Simulation summary

1. chalcopyrite CuGaTe2 [I-42d], Zn substituting for Cu, under +2% of biaxial strain in the (001) plane, 1 in 8: DFT (PBEsol) lattice parameter along the a axis 6.104 angstrom, length of lattice vector c 11.82 angstrom, mean dopant–neighbour distance over the 4 closest atoms 2.646 angstrom, per-atom volume change ΔV/V0 1.260 %
2. orthorhombic La16Sb4Se11S [Fmm2]: r2SCAN meta-GGA lattice parameter along the a axis 12.45 angstrom, unit cell dimension b 17.59 angstrom, length of lattice vector c 17.57 angstrom
3. tetragonal BaPd2P4 [I4/mmm]: r2SCAN meta-GGA lattice parameter along the a axis 6.845 angstrom, length of lattice vector c 5.962 angstrom [experimental value: a = 6.831, c = 5.936 Å (single crystal, single-crystal X-ray diffraction)]
4. tetragonal Hf5RuZn4 [P4/mmm], Y replacing Hf (YHf) (site 3 of 3), x_Y = 10%: r2SCAN meta-GGA lattice parameter along the a axis 3.292 angstrom, length of lattice vector c 16.47 angstrom, mean dopant–neighbour distance over the 14 closest atoms 3.103 angstrom, per-atom volume change ΔV/V0 2.170 %
5. Ag2Cr2SnS6 [C2/m]: r2SCAN meta-GGA lattice parameter along the a axis 6.200 angstrom, unit cell dimension b 10.80 angstrom, length of lattice vector c 7.646 angstrom, D_calc 4.263 g cm⁻³, nearest-neighbor distance averaged over all atoms 2.383 angstrom, angle β between the conventional lattice vectors a and c 106.4 °
6. Pt4Cu2Al9 [P-1], Mn substituting for Cu, 1 in 4: r2SCAN meta-GGA lattice parameter along the a axis 4.189 angstrom, unit cell dimension b 6.620 angstrom, length of lattice vector c 8.847 angstrom, mean dopant–neighbour distance over the 11 closest atoms 2.574 angstrom, per-atom volume change ΔV/V0 -0.234 %
7. hexagonal Ta4AuSiC2 [P-6m2], Cu replacing Au (CuAu), sublattice concentration 1/4: r2SCAN meta-GGA lattice parameter along the a axis 3.190 angstrom, length of lattice vector c 12.85 angstrom, mean dopant–neighbour distance over the 12 closest atoms 3.015 angstrom, per-atom volume change ΔV/V0 -0.802 %
8. Ga3AlP2Sb2 [Pm], Ge substituting for Ga (site 3 of 3), 1 in 12: r2SCAN meta-GGA lattice parameter along the a axis 6.712 angstrom, unit cell dimension b 4.116 angstrom, length of lattice vector c 7.078 angstrom, mean dopant–neighbour distance over the 4 closest atoms 2.560 angstrom, per-atom volume change ΔV/V0 0.659 %
9. trigonal Mg3Nb6O11 [P-3m1], W replacing Mg (WMg) (6-fold site), sublattice concentration 1/6: r2SCAN meta-GGA lattice parameter along the a axis 6.096 angstrom, length of lattice vector c 7.364 angstrom, mean dopant–neighbour distance over the 6 closest atoms 2.102 angstrom, per-atom volume change ΔV/V0 0.168 %
10. orthorhombic YTa2N4 [Cmcm], B replacing N (BN) (next to 3 Ta and 2 Y), sublattice concentration 1/24: r2SCAN meta-GGA lattice parameter along the a axis 3.123 angstrom, unit cell dimension b 10.21 angstrom, length of lattice vector c 10.35 angstrom, mean dopant–neighbour distance over the 5 closest atoms 2.263 angstrom, per-atom volume change ΔV/V0 0.979 %
11. tetragonal La6AlBi [P4/mmm], Sn replacing Al (SnAl), sublattice concentration 1/4: r2SCAN meta-GGA lattice parameter along the a axis 5.039 angstrom, length of lattice vector c 10.08 angstrom, mean dopant–neighbour distance over the 12 closest atoms 3.557 angstrom, per-atom volume change ΔV/V0 0.371 %
12. tetragonal La3Ta2N6 [I4/mmm]: r2SCAN meta-GGA lattice parameter along the a axis 4.070 angstrom, length of lattice vector c 20.18 angstrom, D_calc 8.571 g cm⁻³, nearest-neighbor distance averaged over all atoms 2.146 angstrom, minimum atomic pair distance r_min 1.944 angstrom [experimental value: a = 4.067, c = 20.451 Å (293 K, diffraction)]
13. monoclinic Ca3LaTi4O12 [Pm], S replacing O (SO) (site 4 of 8), sublattice concentration 1/24: r2SCAN meta-GGA lattice parameter along the a axis 5.454 angstrom, unit cell dimension b 7.981 angstrom, length of lattice vector c 5.449 angstrom, mean dopant–neighbour distance over the 2 closest atoms 2.284 angstrom, per-atom volume change ΔV/V0 3.416 %
14. trigonal Sc3RuGa2Al3 [P31m], Sn replacing Ga (SnGa), sublattice concentration 1/6: r2SCAN meta-GGA lattice parameter along the a axis 6.677 angstrom, length of lattice vector c 4.169 angstrom, mean dopant–neighbour distance over the 9 closest atoms 2.872 angstrom, per-atom volume change ΔV/V0 1.783 %
15. KMo2O2Cl7 [C2/c], F substituting for Cl (site 4 of 4), 1 in 14: HSE06 hybrid DFT lattice parameter along the a axis 11.43 angstrom, unit cell dimension b 11.95 angstrom, length of lattice vector c 10.47 angstrom, mean shortest interatomic distance from the doping site 1.897 angstrom, per-atom volume change ΔV/V0 -1.421 %
16. monoclinic Ba2WO3F4 [Cc], H replacing F (HF) (site 3 of 4), sublattice concentration 1/16: HSE06 hybrid DFT lattice parameter along the a axis 11.55 angstrom, unit cell dimension b 9.479 angstrom, length of lattice vector c 7.191 angstrom, mean dopant–neighbour distance over the 8 closest atoms 2.862 angstrom, per-atom volume change ΔV/V0 0.119 %
17. β-OsP4 [P-1]: r2SCAN meta-GGA lattice parameter along the a axis 4.735 angstrom, unit cell dimension b 7.176 angstrom, length of lattice vector c 7.567 angstrom, D_calc 6.659 g cm⁻³, nearest-neighbor distance averaged over all atoms 2.212 angstrom, minimum atomic pair distance r_min 2.158 angstrom [experimental value: density = 6.73 g/cm³ (h (triclinic), 298 K, X-ray density)]
18. La2ZnCrO6 [R-3], Al substituting for Zn, 1 in 4: r2SCAN meta-GGA lattice parameter along the a axis 5.533 angstrom, length of lattice vector c 13.31 angstrom, mean dopant–neighbour distance over the 6 closest atoms 1.924 angstrom, per-atom volume change ΔV/V0 -1.102 %
19. monoclinic BaC2 [C2/c], Cs replacing Ba (CsBa), x_Cs = 25%: r2SCAN meta-GGA lattice parameter along the a axis 8.169 angstrom, unit cell dimension b 4.608 angstrom, length of lattice vector c 8.597 angstrom, mean dopant–neighbour distance over the 8 closest atoms 3.462 angstrom, per-atom volume change ΔV/V0 6.741 %
20. SrSc2In3 [P4/mmm]: r2SCAN meta-GGA lattice parameter along the a axis 3.685 angstrom, length of lattice vector c 11.31 angstrom, D_calc 5.643 g cm⁻³, nearest-neighbor distance averaged over all atoms 3.157 angstrom, minimum atomic pair distance r_min 3.089 angstrom
21. L12 TiAl3, Hf replacing Ti (HfTi), sublattice concentration 1/8: r2SCAN meta-GGA lattice parameter along the a axis 3.970 angstrom, mean dopant–neighbour distance over the 12 closest atoms 2.838 angstrom, per-atom volume change ΔV/V0 1.064 %
22. cubic Sr2MgZn [Fm-3m]: r2SCAN meta-GGA lattice parameter along the a axis 8.083 angstrom
23. hexagonal NiCu [P6_3/mmc]: r2SCAN meta-GGA lattice parameter along the a axis 2.475 angstrom, length of lattice vector c 8.189 angstrom
24. In2GaAlS6 [C2/c]: r2SCAN meta-GGA lattice parameter along the a axis 11.55 angstrom, unit cell dimension b 15.71 angstrom, length of lattice vector c 5.908 angstrom
25. monoclinic CaZnTeO5 [C2/c], Ga replacing Zn (GaZn), sublattice concentration 1/4: r2SCAN meta-GGA lattice parameter along the a axis 6.710 angstrom, unit cell dimension b 9.216 angstrom, length of lattice vector c 7.438 angstrom, mean dopant–neighbour distance over the 4 closest atoms 1.844 angstrom, per-atom volume change ΔV/V0 0.943 %
26. tetragonal Mg4Pd3In [P4/mmm], Ag replacing Mg (AgMg), sublattice concentration 1/16: r2SCAN meta-GGA lattice parameter along the a axis 4.386 angstrom, length of lattice vector c 7.109 angstrom, mean dopant–neighbour distance over the 13 closest atoms 2.948 angstrom, per-atom volume change ΔV/V0 -0.228 %
27. monoclinic InGa4As2Sb3 [Cm]: r2SCAN meta-GGA lattice parameter along the a axis 7.388 angstrom, unit cell dimension b 21.35 angstrom, length of lattice vector c 4.255 angstrom
28. trigonal Sc2CF2 [P-3m1]: HSE06+D3 lattice parameter along the a axis 3.281 angstrom, length of lattice vector c 6.767 angstrom
29. monoclinic CuInGeO4 [Cc], Cr replacing Ge (CrGe), sublattice concentration 1/4: r2SCAN meta-GGA lattice parameter along the a axis 6.561 angstrom, unit cell dimension b 10.30 angstrom, length of lattice vector c 6.202 angstrom, mean dopant–neighbour distance over the 4 closest atoms 1.792 angstrom, per-atom volume change ΔV/V0 -0.326 %
30. Mn5Fe [P1]: r2SCAN meta-GGA lattice parameter along the a axis 2.449 angstrom, unit cell dimension b 4.649 angstrom, length of lattice vector c 5.810 angstrom, D_calc 8.881 g cm⁻³, nearest-neighbor distance averaged over all atoms 2.400 angstrom, Fe–neighbour distance averaged over the 12 closest atoms 2.433 angstrom
31. tetragonal Pd5CuAs [P4/mmm]: r2SCAN meta-GGA lattice parameter along the a axis 3.954 angstrom, length of lattice vector c 6.804 angstrom
32. ScSe2, Y replacing Sc (YSc) in a sheet, sublattice concentration 1/12: HSE06 hybrid DFT lattice parameter along the a axis 3.894 angstrom, unit cell dimension b 7.142 angstrom, vertical height h between the lowest and highest atoms 3.360 angstrom, mean dopant–neighbour distance over the 6 closest atoms 2.843 angstrom, ΔA_atom/A_atom 0.962 %